DFT (PBEsol) run on ZrSiC2 in P3m1 (remark: doubtful: the gap is so narrow that the bands may be inverted) finished: hole eff. mass (directional harmonic avg.) = 0.231 m₀
r2SCAN+D3(BJ)-ATM run on cubic SrCl2, under biaxial strain of +2% in the (001) plane, other dimensions fixed finished: hole eff. mass (directional harmonic avg.) = 1.087 m₀, energy relative to the unstrained structure = 6.444 meV atom⁻¹, mean biaxial stress (tension positive) = 1.755 GPa
DFT (PBEsol) run on Zn3PbTe4 in P63mc (remark: doubtful) finished: hole eff. mass (directional harmonic avg.) = 0.478 m₀
r2SCAN meta-GGA run on cubic KBH4 in F-43m, -1% uniaxial strain along [110] finished: hole eff. mass (directional harmonic avg.) = 1.562 m₀, energy relative to the unstrained structure = 0.128 meV atom⁻¹, uniaxial normal stress (compression negative) = -0.239 GPa
GLLB-SC run on MoW3Se5Te3 in P3m1 (remark: doubtful) finished: hole eff. mass (directional harmonic avg.) = 0.754 m₀
PBE+rVV10L run on Pt2ZnCdF12 in P-1 (remark: doubtful) finished: hole eff. mass (directional harmonic avg.) = 3.590 m₀
DFT (PBE) run on BeK4PAs in R3m, [1-100]–[0001] shear strain: +1.12% (remark: doubtful) finished: hole eff. mass (directional harmonic avg.) = 2.653 m₀
DFT (PBE) run on ZnCdSiGeO6 in R3 (remark: doubtful) finished: hole eff. mass (directional harmonic avg.) = 2.342 m₀
DFT (PBEsol) run on Al2CS in R3m finished: hole eff. mass (directional harmonic avg.) = 0.483 m₀, shear modulus (VRH average) = 59.65 GPa, aggregate Young's modulus Y (VRH) = 148.6 GPa, elastic constant C11 = 224.0 GPa, elastic constant C12 = 66.57 GPa
LDA+SOC run on orthorhombic GeS in Pnma finished: hole eff. mass (directional harmonic avg.) = 0.430 m₀; vs observed: hole mass 2.44 m_e (orthorhombic layered, along c, 77 K, ARPES)
r2SCAN meta-GGA run on SrSc2TiO6 in P4/mmm finished: hole eff. mass (directional harmonic avg.) = 0.778 m₀
revTPSS run on Hf2SiN4 in Pm (remark: doubtful) finished: hole eff. mass (directional harmonic avg.) = 1.887 m₀
DFT (PBE) run on GeBiInTe4, 2D form (remark: doubtful) finished: hole eff. mass (directional harmonic avg.) = 0.338 m₀
DFT (PBEsol) run on Sr2PbZrO6 in Fm-3m (remark: doubtful) finished: hole eff. mass (directional harmonic avg.) = 1.247 m₀
DFT (PBEsol) run on Li2RbSb in Fm-3m finished: hole eff. mass (directional harmonic avg.) = 0.215 m₀, shear modulus (VRH average) = 12.85 GPa, aggregate Young's modulus Y (VRH) = 33.09 GPa, elastic constant C11 = 59.80 GPa, elastic constant C12 = 9.09 GPa
DFT (PBEsol) run on ZnCdS2 in P3m1 finished: hole eff. mass (directional harmonic avg.) = 0.423 m₀
optB86b-vdW run on lonsdaleite Si finished: hole eff. mass (directional harmonic avg.) = 0.266 m₀; vs observed: Si (phase not stated): hole mass 0.16 m_e (smallest effective mass)
TPSS run on SnAl2SrO6 in R32 (remark: doubtful) finished: hole eff. mass (directional harmonic avg.) = 2.224 m₀
DFT (PBE) run on VK3O4 in I-42m finished: hole eff. mass (directional harmonic avg.) = 5.718 m₀
DFT (PBEsol) run on Al3YO6 in R3, +2.4% axial strain along [0001] at fixed cross-section (remark: doubtful) finished: hole eff. mass (directional harmonic avg.) = 2.166 m₀
r2SCAN meta-GGA run on AlScO3 in C2/c finished: hole eff. mass (directional harmonic avg.) = 0.942 m₀, energy relative to the R-3c phase = -0.06 meV atom⁻¹
DFT (PBEsol) run on ZnMg3Si2O8 in R-3m, +1.6% (0001) biaxial strain finished: hole eff. mass (directional harmonic avg.) = 1.401 m₀
DFT (PBE) run on WTiO5 in Pm finished: hole eff. mass (directional harmonic avg.) = 1.912 m₀
r2SCAN meta-GGA run on WSr2TeO8 in I-4 (remark: doubtful) finished: hole eff. mass (directional harmonic avg.) = 3.471 m₀